compound; space group; system; theory; remark; electron-phonon resistivity at 300 K [micro-ohm cm]; lab value
Ir5ZnAl4; P4/mmm; -; DFT (PBEsol); -; 2.8; -
Ge3 Si1 Ti2; No. 38; on the lattice of Mo2SiGe3; DFT (r2SCAN); -; 26.0; -
ruthenium monosilicide; No. 62; -; DFT (PBEsol); -; 36.2; -
Li2IrGa; F-43m; -; DFT (r2SCAN); -; 7.0; -
tantalum disilicide; No. 63; -; DFT (r2SCAN); -; 32.6; TaSi2 (P6222): resistivity = 46 μΩ cm
Cu1 Ir3; No. 65; -; DFT (PBEsol); -; 21.0; -
kotulskite (PdTe); P63/mmc; +2.4% biaxial strain in the (10-10) plane; DFT (r2SCAN); -; 30.7; unstrained PdTe (NiAs-type hexagonal, P63/mmc): resistivity = 61.7 μΩ cm (single crystal, 300 K, four-probe resistivity)
N6 Ta2 Ti1 W3; No. 156; -; DFT (PBEsol); doubtful; 214.9; -
Ga3 Ge2 Ir1 Mg3; No. 189; -; DFT (PBEsol); -; 19.0; -
C4 Nb2 V1 W1; No. 8; -; DFT (PBEsol); -; 68.2; -
Ca1 Zn4; No. 139; on the lattice of CaAl4; DFT (PBEsol); -; 18.5; -
Ga1 In2 Zr3; No. 123; -; DFT (r2SCAN); -; 18.5; -
Ca3 Pd2; No. 71; -; DFT (r2SCAN); -; 20.3; -
C2 N2 Nb1 Zr3; No. 65; on the lattice of HfZr3C2N2; DFT (PBEsol); -; 21.5; -
Co3 Rh1 Ru2 Ta2; No. 12; -; DFT (r2SCAN); -; 16.7; -
Mo1 Ru1 Ti1; No. 129; -; DFT (PBEsol); -; 21.9; -
Ca1 Ga1 Ni2; No. 166; -; DFT (r2SCAN); -; 13.2; -
TiVGe2Si2; C2; on the lattice of TiNbGe2Si2; DFT (PBEsol); -; 21.4; -
Ga1 Te1 Y2; No. 166; -; DFT (PBEsol); -; 37.8; -
Cu1 Hf1 Sc4; No. 123; on the lattice of Sc4HfAg; DFT (PBEsol); -; 95.4; -
BaPdCuGa; R3m; -; DFT (r2SCAN); -; 31.3; -
C2 Nb1 Ta2; No. 166; -; DFT (r2SCAN); -; 15.3; -
Al2 Ta1; No. 63; -; DFT (PBEsol); -; 15.2; -
Au3 Ba2; No. 166; -; DFT (r2SCAN); -; 34.0; -